DFT results

Q: What does DFT (r2SCAN) give for InCu (P4/mmm)?
A: The volume is 17 Å³/atom.

Task: estimate the PET-OMAD-S (machine-learned potential) result for O6 Te1 W1 (P4mm).
Answer: volume 14 Å³/atom

Task: estimate the DFT (r2SCAN) result for InN (F-43m).
Answer: volume 16 Å³/atom
When InN (P63mc) is measured, the volume is 15.39 Å³/atom (diffraction).

Q: What does rev-vdW-DF2 give for C2 Si3 (R3m) (ε<sub>biax</sub> = -1.5% in the (0001) plane)?
A: The volume is 12 Å³/atom.